DFT results

Calculations on Cd4SnS5 (space group I4/mmm) with DFT (PBEsol) yield a calculated band gap of 0.00 eV.
With DD-RSH-CAM, we obtain for α-O<sub>5</sub>V<sub>2</sub> (space group Pmmn) (+3% shear strain between [001] and [010]) a calculated band gap of 4.29 eV. As measured, unstrained O5V2 (orthorhombic alpha-O5V2, Pmmn) has an optical gap of 2.47 eV (powder, UV-Vis absorption).
With vdW-DF2, we obtain for AlPd<sub>2</sub>Y (space group P6<sub>3</sub>/mmc) a calculated band gap of 0.00 eV.
With DFT (LDA), we obtain for MnTaNb (space group P3m1) (on the lattice of TiTaNb) a calculated band gap of 0.00 eV.
Calculations on Ti6CoPt (space group I4/mmm) (-1% biaxial strain in the (001) plane) with hybrid DFT (HSE06) yield a calculated band gap of 0.00 eV.
With DFT (r2SCAN), we obtain for CdPb<sub>3</sub>S<sub>2</sub>Se<sub>2</sub> (space group R3m) (-2.25% biaxial strain in the (11-20) plane, other dimensions held) a calculated band gap of 0.73 eV.
With SCAN0, we obtain for Ca<sub>2</sub>NSbZn (space group P2<sub>1</sub>/m) (-0.5% biaxial strain in the (100) plane) a calculated band gap of 1.65 eV.
With hybrid DFT (HSE06), we obtain for Mo<sub>3</sub>S<sub>5</sub>Se (space group R3) (on the lattice of Sn3S5Se) a calculated band gap of 1.17 eV.
With hybrid DFT (HSE06), we obtain for FePd<sub>9</sub>Ti<sub>2</sub> (space group P4/mmm) (+1.5% shear strain between [001] and [100]) a calculated band gap of 0.00 eV.
Calculations on AsPbPd<sub>5</sub> (space group P4/mmm) with hybrid DFT (HSE06) yield a calculated band gap of 0.00 eV.
Calculations on AgScSi<sub>2</sub> (space group P4/nmm) with DFT (LDA) yield a calculated band gap of 0.00 eV.
With HISS, we obtain for Sr2AsCl (space group R-3m) a calculated band gap of 2.30 eV.